{"formula": "BaAg2SiSe2Te2", "sg": "Fmm2", "xc": "PET-OMAD-S (machine-learned potential)", "formation energy per atom [eV/atom]": -0.60}
{"formula": "ZrV2N", "sg": "P4/nmm", "xc": "GGA-PBEsol", "cell volume per atom [Å3/atom]": 12.7}
{"formula": "K2AgLaCl6", "sg": "Fm-3m", "xc": "GGA-PBEsol", "cell volume per atom [Å3/atom]": 31.0}
{"formula": "ScB12", "sg": "Fm-3m", "case": "at 1.5 GPa", "xc": "GGA-PBEsol", "cell volume per atom [Å3/atom]": 7.7, "experiment": "ScB12 (Fm-3m) at ambient pressure: volume = 7.80 Å³/atom (diffraction)"}
{"formula": "URuGa5", "sg": "P4/mmm", "xc": "GGA-PBEsol", "ρ [g/cm³]": 9.305, "nearest-neighbor distance averaged over all atoms [Å]": 2.641, "length of lattice vector a [Å]": 4.287, "lattice constant c [Å]": 6.678, "average Ru-site bond length (8 nearest neighbors) [Å]": 2.522, "experiment": "c = 6.8 Å (HoGa5Co type)"}
{"formula": "MgMn2GeO6", "sg": "R3", "xc": "GGA-PBEsol", "net magnetization [μB/atom]": 0.20}
{"formula": "Sr2Co2GeSi", "sg": "P4mm", "case": "on the lattice of Sr2Rh2GeSi", "xc": "r²SCAN", "N(E) within ~0.2 eV of E_F [states/eV per atom]": 0.914}
{"formula": "YPd5Al4", "sg": "P4/mmm", "xc": "HSE", "theoretical band gap E_g [eV]": 0.00}
{"formula": "Fe14AlPb", "sg": "Cmmm", "xc": "HSE", "remark": "doubtful: the cell isn't fully relaxed", "net magnetization [μB/atom]": 2.59}
{"formula": "Mn2FeAs", "sg": "F-43m", "xc": "GGA-PBEsol", "bulk modulus [GPa]": 236}
{"formula": "Sc3BiO7", "sg": "Cmcm", "xc": "mBEEF", "remark": "doubtful: it includes the strain energy of another functional's geometry", "formation energy per atom [eV/atom]": -2.83}
{"formula": "ordered LaAs0.8P0.2", "sg": "I4/mmm", "xc": "PET-OMat-S (machine-learned potential)", "formation energy per atom [eV/atom]": -1.56}